## Ba6SnSiO2 (space group P4/mmm)
SG4 results
computed E_gap: 0.0 eV

## HfScRu intermetallic (space group Pmmm, no. 47), +1.5% uniaxial strain along [010]
r²SCAN results
computed E_gap: 0.0 eV

## BaNiTe2O8 (space group R-3), spins up-up-down
HSE results
computed E_gap: 2.5 eV

## C₁₄H₄S₁₂ (space group P-1, no. 2)
HISS results
computed E_gap: 2.4 eV

## Co₄Ga intermetallic (space group I4/m, no. 87), -1.2% biaxial strain in the (001) plane
LDA results
computed E_gap: 0.0 eV

## MgTe (magnesium telluride) (space group P4₂/mnm, no. 136), -0.5% uniaxial strain along [100]
r²SCAN results
computed E_gap: 3.1 eV
measured: unstrained MgTe (phase not stated): band gap = 3.5 eV (approximate value)

## ordered Hg₀.₇₅Mg₀.₂₅Se₀.₅Te₀.₅ (space group R3m, no. 160)
SCAN0 results
computed E_gap: 0.7 eV

## Hg3ZnTe4 (space group Pc)
HSEsol results
computed E_gap: 0.3 eV

## Pb₂RuTaO₆ (lead ruthenium tantalum oxide) (space group P4/mmm, no. 123), at 10 GPa
HSE results
computed E_gap: 0.0 eV

## C₄H₉N₅ (space group C2/c, no. 15), -1.5% biaxial strain in the (001) plane
HSE06+D3 results
computed E_gap: 7.0 eV

## SnH₃BrClF (space group Pnma, no. 62)
HSE06+D3(BJ) results
computed E_gap: 4.0 eV

## MnNi₂In₃ intermetallic (space group P4/mmm, no. 123), at 4.5 GPa
HSE results
computed E_gap: 0.0 eV

## SrCuSeF (space group P4/nmm), +0.75% biaxial strain in the (001) plane
HLE17 results
computed E_gap: 2.3 eV
measured: SrCuSeF (P4/nmm): band gap = 2.8 eV (film, UV-vis-NIR optical transmission)

## AuAl3In2Se8 (space group P-4)
mBJ results
computed E_gap: 1.2 eV

## ZnInPS (space group R3m)
HSE results
computed E_gap: 1.7 eV

## SnTe (tin telluride) (space group Pm-3m, no. 221), at 8 GPa
MS2 results
computed E_gap: 0.0 eV
measured: SnTe (rock salt) at ambient pressure: band gap = 0.18 eV (300 K, direct)

## Cu₂CrBr₆ (copper chromium bromide) (space group R3, no. 146)
HSE results
computed E_gap: 0.0 eV

## In2Al4As5Bi (space group P3m1), -0.75% biaxial strain in the (0001) plane
r2SCANh results
computed E_gap: 0.7 eV

## TiMoSi₂C₄ (space group P3m1, no. 156)
HISS results
computed E_gap: 0.0 eV

## Pt₂S₃ (platinum sulfide) (space group R-3m, no. 166)
MVS results
computed E_gap: 0.0 eV

## Cr₇Ge (chromium germanide) (space group Pm-3, no. 200), +1% biaxial strain in the (111) plane
HISS results
computed E_gap: 0.0 eV

## α-tetrathiafulvalene (C₆H₄S₄) (space group P2₁/c, no. 14), +1% biaxial strain in the (001) plane
HSE06+D3(BJ) results
computed E_gap: 2.2 eV

## LaAuIn5 (space group P4/mmm)
HSE results
computed E_gap: 0.0 eV

## PdAu₂ intermetallic (space group Cmcm, no. 63)
PBEsol+DMFT results
computed E_gap: 0.0 eV